First-principles data

1. AgCuHf (space group I4mm): LAK volume per atom 17.6 Å³ per atom
2. AgAl4La2Zn3 (space group P-4m2): PET-MAD-S 1.6 (machine-learned potential) volume per atom 19.9 Å³ per atom
3. AlZn3 (space group I4/mmm): HSE06 volume per atom 15.7 Å³ per atom
4. NaO8 (space group F222): PBEsol volume per atom 12.6 Å³ per atom
5. Pb3S3Se2Sn2 (space group R-3m): PBEsol volume per atom 25.9 Å³ per atom
6. As3SSc4 (space group Cmmm), biaxially strained by -2% in the (001) plane: LDA volume per atom 18.2 Å³ per atom
7. PdGeS4 (space group P2/m), at 8 GPa: vdW-DF-C09 volume per atom 16.7 Å³ per atom
8. Cu5SnSi (space group P4/mmm): r²SCAN+SOC volume per atom 13.9 Å³ per atom
9. Ge2Si (space group I-4m2): PBEsol volume per atom 21.7 Å³ per atom
10. AgAl4Si (space group I41/amd): PBEsol volume per atom 18.2 Å³ per atom
11. PbSe4Sr3 (space group Pmmm): r2SCAN volume per atom 30.6 Å³ per atom
12. gray antimony (Sb): AM05 volume per atom 30.2 Å³ per atom; vs experimental value: volume = 29.96 Å³/atom (4 K, diffraction)
13. Sc2TiGeC (space group P4/mmm): HSE06 volume per atom 16.1 Å³ per atom
14. MoNiPtTi (space group Pmmm): SCAN volume per atom 13.8 Å³ per atom
15. BNb2 (space group R-3m): PET-OMAD-S (machine-learned potential) volume per atom 13.9 Å³ per atom
16. HfN4Ti2Zr (space group Pmm2): HSE06 volume per atom 10.5 Å³ per atom
17. AlHgITe (space group P3m1): SevenNet-0 (machine-learned potential) (remark: doubtful: it relaxed to a cell whose proportions differ from the given one's by over 8%) volume per atom 45.4 Å³ per atom
18. F6K3Zn (space group P-1), biaxially strained by +1.5% in the (001) plane: HSE06 volume per atom 17.0 Å³ per atom
19. Ag5CaGa (space group I-4m2): r2SCAN volume per atom 19.1 Å³ per atom
20. Pt2CdGa (space group P4/mmm): r2SCAN volume per atom 15.9 Å³ per atom
21. AsNb2P (space group Pc): PET-OMAD-S (machine-learned potential) volume per atom 16.4 Å³ per atom
22. Li3LuSc2Te6 (space group P-31m): rMS-RPBEl volume per atom 27.1 Å³ per atom
23. Al2As3In (space group I-4m2): HSE06 volume per atom 24.6 Å³ per atom
24. BGaInP3 (space group P63mc), biaxially strained by -1% in the (0001) plane: PBEsol volume per atom 18.4 Å³ per atom